Simulation summary

Rb2CuAuC4 (Pmmm), at 1.5 GPa / HSE / first-shell C bond distance (max.) 1.238 Å / change in cell volume -8.611 %
Zr6CO5 (P4/mmm) / WC (remark: doubtful: it includes the strain energy of another functional's geometry) / formation energy per atom -2.27 eV/atom
TeS2 (P-3m1), +1.5% biaxial strain in the (0001) plane / r2SCAN+D3(BJ) / E_strain 3.866 meV atom⁻¹ / average in-plane stress (σxx + σyy)/2 (tensile > 0) 1.702 GPa
titanium orthosilicate (I4_1/a) / PET-OMat-S (machine-learned potential) / V/N 9.1 A^3/atom
Cu2In4SbPTe4 (C222) / PET-OMat-S (machine-learned potential) (remark: without LO-TO splitting) / maximum zone-center phonon frequency (no LO-TO splitting) 280 cm^-1
ordered Al0.25Ga0.75P0.5As0.5 (P3m1), at 4 GPa / r²SCAN / a 3.862 Å / c lattice constant 12.75 Å / crystal density 4.516 g/cm³ / avg. NN distance rNN 2.361 Å / average of the 4 shortest interatomic distances from the Al site 2.371 Å
scheelite-type yttrium orthovanadate / r²SCAN / V/N 11.8 A^3/atom; vs expt.: YVO4 (I41/amd): volume = 13.28 Å³/atom (diffraction)
CuPt4 (I4/m), -1.6% biaxial strain in the (001) plane / r²SCAN / strain along the (001) plane normal 2.404 %
AgCd2AlTe4 (I-42m), at 1.5 GPa / GGA-PBEsol / V/N 31.0 A^3/atom
CaCd2ZnTe4 (R3m) / r²SCAN / lowest ω_opt(Γ) (< 0 if imaginary) 14.06 cm^-1 / average ε∞ 6.569 / static refractive index n(0) averaged over directions 2.563
PtMn (P4/mmm), +1.6% uniaxial strain along [001] / r²SCAN (remark: doubtful: the run may have ended in a false, metastable or unconverged electronic or spin state) / a 2.823 Å / c lattice constant 3.719 Å; vs expt.: unstrained PtMn (P4/mmm): a = 2.83, c = 3.66 Å (diffraction)
AgCuV2O4 (P-6m2) / SCAN+rVV10 / magnetization M 0.40 Bohr magnetons per atom